Simulation summary

Mg3Pb2As2O2 in No. 139 was studied in r2SCAN meta-GGA, where its theoretical energy gap equals 0.43 eV.
Within PET-OMat-S (machine-learned potential), InS in No. 12 (remark: doubtful: it includes the strain energy of another functional's geometry) is found to have a relative energy vs. the P63/mmc polymorph of 39.08 meV/atom.
Al5Fe2Ge5 in No. 63 was studied in DFT (PBE), where its highest spin magnetic moment among all atomic sites equals 0.910 μB.
Mn in No. 139 (P = 6 GPa) was studied in DFT (PBEsol) (remark: doubtful), where its H − H_bcc equals -84.87 meV/atom.
Within DFT (PBE), Ga2Ni2ZrSr in No. 44 (P = 0.5 GPa) is found to have a cell length a of 3.895 Å, a length of lattice vector b of 8.023 Å, a cell parameter along the c axis of 7.328 Å, a mass density of 6.319 g/cc and a mean nearest-neighbour distance of 2.592 Å.
Ti4Cu5Ni in P4/mmm was studied in DFT (PBEsol) (remark: doubtful), where its net magnetic moment μ equals 0.28 μB per atom.
ZnBaAsF in No. 129 (at the lattice parameters of BaCdAsF) was studied in DFT (PBEsol), where its theoretical energy gap equals 0.00 eV.
Within DFT (PBEsol), MoMnBa2O6 in No. 123 is found to have a net magnetic moment μ of 0.31 μB per atom.
Within DFT (PBEsol), ZrHfS4 in No. 10 (ε_biax = +2% in the (100) plane) is found to have a hole conductivity effective mass (directional harmonic mean) of 0.649 m₀.
Ti7HfSi7Ge in No. 6 (P = 1.5 GPa) was studied in PET-OMat-S (machine-learned potential), where its V/N equals 15.2 Å3/atom.
ReTiS4 in No. 187 (at the lattice parameters of WReS4) was studied in r2SCAN meta-GGA, where its near-Fermi-level density of states (DOS, window half-width ≈ 0.2 eV) equals 0.542 states/eV per atom, its spin polarization ratio near the Fermi energy equals 63.05 % and its highest spin magnetic moment among all atomic sites equals 0.628 μB.
Within r2SCAN+rVV10, SnGeSe4 in No. 164 (shear strain of +3% between the [0001] and [1-100] directions) is found to have a near-Fermi-level density of states (DOS, window half-width ≈ 0.4 eV) of 0.201 states/eV per atom.
Al2PtCo in No. 225 was studied in EAM (force field), where its V/N equals 13.7 Å3/atom.
Within GFN1-xTB (tight binding), Si4GeSn3 in No. 8 (ε_biax = -1.5% in the (001) plane) is found to have a V/N of 24.9 Å3/atom.
Experimentally, unstrained YBi2O4Cl (P4/mmm) has a volume of 16.46 Å³/atom (diffraction). Within DFT (PBEsol), YBi2O4Cl in P4/mmm (+2.25% uniaxial strain along [001]) is found to have a V/N of 16.8 Å3/atom.
Within SCAN, a sheet of W2SSe3 (+2% uniaxial strain in its plane, at right angles to a shortest lattice vector) (remark: doubtful) is found to have a conduction band minimum below the vacuum level of 3.75 eV.
Ni3Hf2Si4 in No. 64 (ε_biax = +3% in the (001) plane) was studied in DFT (PBE), where its cell length a equals 5.347 Å, its length of lattice vector b equals 14.09 Å, its cell parameter along the c axis equals 6.741 Å, its mass density equals 8.441 g/cc, its mean nearest-neighbour distance equals 2.435 Å and its minimum distance from Si to its nearest neighbors equals 2.320 Å.
When MoC (γ, hexagonal, P-6m2) is measured, the density is 8.65 g/cm³. Within DFT-LDA, MoC in No. 216 is found to have a mass density of 7.242 g/cc, a mean nearest-neighbour distance of 2.003 Å, a cell length a of 4.626 Å and a ⟨d⟩ from the Mo site to its 4 NNs of 2.003 Å.
ZnCdSe2 in No. 160 was studied in PET-OMat-S (machine-learned potential), where its bulk elastic modulus equals 48 GPa.
Within EAM (force field), Co4FePt3 in I4/mmm is found to have an elastic stiffness constant C44 of 93.17 GPa.
Within rVV10, Al6Cu2Ru in No. 164 (remark: doubtful: it includes the strain energy of another functional's geometry) is found to have a formation enthalpy of -0.22 eV per atom.
PdCa4O6 in No. 167 (ε_biax = -3.6% in the (0001) plane) was studied in DFT (PBE), where its hole conductivity effective mass (directional harmonic mean) equals 1.882 m₀, its E_strained − E_unstrained equals 22.88 meV/atom and its mean biaxial stress (tension positive) equals -8.038 GPa.
Within DFT (PBE), V3Si in No. 225 is found to have a near-Fermi-level density of states (DOS, window half-width ≈ 0.2 eV) of 1.269 states/eV per atom and an average vF of 2.007 10⁵ m/s.
Ag2SnBr4Cl2 in I4/mmm was studied in MACE-MPA-0 (machine-learned potential) (remark: doubtful: it relaxed to a cell whose proportions differ from the given one's by over 8%), where its V/N equals 29.0 Å3/atom.